Simulation summary

## Sr2CoWO6 [I4/m]
DFT (PBEsol) results
remark: not the ground state
DOS within ~0.2 eV of E_F: 0.458 states/eV per atom
spin polarisation in the vicinity of the Fermi level: -99.33 %
max. atomic spin moment m_s: 2.562 Bohr magnetons
experiment: Sr2CoWO6 (P21/c): ordered moment = 2.35 μB (powder, for Co, 4 K, neutron diffraction)

## Hf4O (110) surface [#43], 14.9 Å film
DFT (r2SCAN) results
DOS within ~0.2 eV of E_F: 0.675 states/eV per atom

## HfAu4Ga, (100) film, about 7 Å thick ({110} on the underlying tetragonal axes)
DFT-LDA results
remark: doubtful
DOS within ~0.2 eV of E_F: 0.446 states/eV per atom

## InGa3AsSb3 [#160]
DFT (r2SCAN) results
DOS within ~0.2 eV of E_F: 0.042 states/eV per atom

## Ca4PtAu [P4/mmm], (101) surface, 4.0 Å film
vdW-DF-C09 results
DOS within ~0.2 eV of E_F: 0.708 states/eV per atom

## PtZn3 (100) surface [#139], 5.6 Å film
DFT (r2SCAN) results
remark: doubtful
DOS within ~0.2 eV of E_F: 0.304 states/eV per atom

## Heusler YAg2In (110) surface, 9.7 Å film
hybrid DFT (HSE06) results
DOS within ~0.2 eV of E_F: 0.449 states/eV per atom

## CeCu2Si2 (100) surface [#139], 4.0 Å film
DFT (r2SCAN) results
remark: doubtful
DOS within ~0.2 eV of E_F: 1.954 states/eV per atom

## Ca2Cu2Ga, (100)-oriented film, about 8 Å thick, with Mg for the outermost Ca
HISS results
DOS within ~0.2 eV of E_F: 0.397 states/eV per atom

## La3Pt2NiSn3 [#189]
HSEsol results
DOS within ~0.2 eV of E_F: 0.277 states/eV per atom

## Au5Zn2 (001) surface [#15], 11.0 Å film
r2SCAN+SOC results
DOS within ~0.2 eV of E_F: 0.283 states/eV per atom

## CaLa2Cu3 [P4/mmm]
DFT (r2SCAN) results
DOS within ~0.2 eV of E_F: 0.759 states/eV per atom

## LaYAg2 (110) surface [#225], 7.8 Å film
r2SCAN+SOC results
remark: doubtful
DOS within ~0.2 eV of E_F: 1.022 states/eV per atom

## Mg2AuAg, (110)-oriented film, about 9 Å thick, with Cu for the outermost Ag
DFT (r2SCAN) results
remark: doubtful
DOS within ~0.2 eV of E_F: 0.329 states/eV per atom

## La6PSb5 [C2/m], (010) surface, 13.5 Å film
DFT (r2SCAN) results
DOS within ~0.2 eV of E_F: 0.213 states/eV per atom

## LaMnRuP2 [#119]
DFT (PBEsol) results
DOS within ~0.2 eV of E_F: 0.605 states/eV per atom
modulus of rigidity (Hill average): 78.31 GPa
VRH-averaged elastic modulus E: 193.8 GPa
second-order elastic constant C11: 286.4 GPa
second-order elastic constant C12: 113.2 GPa
second-order elastic constant C13: 86.75 GPa

## PtNi2, (001)-oriented film, about 11 Å thick, with Fe for the outermost Ni
hybrid DFT (HSE06) results
remark: doubtful: the cells may be in different spin or electronic states, so their differences needn't come from the stated change
DOS within ~0.2 eV of E_F: 0.411 states/eV per atom
spin polarisation in the vicinity of the Fermi level: -45.72 %
max. atomic spin moment m_s: 3.619 Bohr magnetons

## In3Ga4Ge2 (10-10) surface [#189], 12.5 Å film
SG4 results
DOS within ~0.2 eV of E_F: 0.423 states/eV per atom

## IrSn2 (311) surface [#225], 7.7 Å film
HSEsol results
DOS within ~0.2 eV of E_F: 0.578 states/eV per atom

## WMoPt4, (110) film, about 8 Å thick, with Ti for the outermost Mo
DFT (r2SCAN) results
DOS within ~0.2 eV of E_F: 0.781 states/eV per atom

## HfAuAg (100) surface [#129], 5.1 Å film
DFT (r2SCAN) results
DOS within ~0.2 eV of E_F: 0.670 states/eV per atom

## YHf4Ru5 [#123]
DFT (PBEsol) results
DOS within ~0.2 eV of E_F: 0.238 states/eV per atom

## Ag4Zn5Al (110) surface [#123], 7.9 Å film
hybrid DFT (HSE06) results
DOS within ~0.2 eV of E_F: 0.261 states/eV per atom

## NiAlP [#216]
DFT (PBEsol) results
DOS within ~0.2 eV of E_F: 0.184 states/eV per atom
Fermi-surface average of v_F: 4.935 10⁵ m/s
modulus of rigidity (Hill average): 48.29 GPa
VRH-averaged elastic modulus E: 130.6 GPa
second-order elastic constant C11: 181.7 GPa
second-order elastic constant C12: 130.2 GPa

## Ti6CN3 (001) surface [#11], 8.3 Å film
DFT (PBEsol) results
DOS within ~0.2 eV of E_F: 0.628 states/eV per atom

## LaCuIrGe2 (100) surface [#119], 6.3 Å film
hybrid DFT (HSE06) results
DOS within ~0.2 eV of E_F: 0.360 states/eV per atom

## TiIrAu (100) surface [#12], 4.4 Å film
optB88-vdW results
remark: doubtful
DOS within ~0.2 eV of E_F: 0.586 states/eV per atom

## Sr2Cu (100) surface [#140], 11.4 Å film
DFT (r2SCAN) results
DOS within ~0.2 eV of E_F: 0.787 states/eV per atom

## NiGeP3 (010) surface [#9], 21.1 Å film
DFT (PBEsol) results
DOS within ~0.2 eV of E_F: 0.292 states/eV per atom

## Ba4AsSe2 (010) surface [#63], 15.1 Å film
DFT (PBEsol) results
remark: doubtful
DOS within ~0.2 eV of E_F: 0.604 states/eV per atom

## Ba2IrO4 [I4/mmm], (100) surface, 8.0 Å film
HSE03 results
DOS within ~0.2 eV of E_F: 0.424 states/eV per atom

## CuZn3Ga (010) surface [#63], 23.0 Å film
DFT (PBEsol) results
DOS within ~0.2 eV of E_F: 0.271 states/eV per atom